[DFT-PBEsol] Pb2O3 in P21/c, ε_[100] = +2%, uniaxial: atomic volume = 15.6 Å³/atom; vs measured: unstrained Pb2O3 (P21/c): volume 15.28 Å³/atom (diffraction)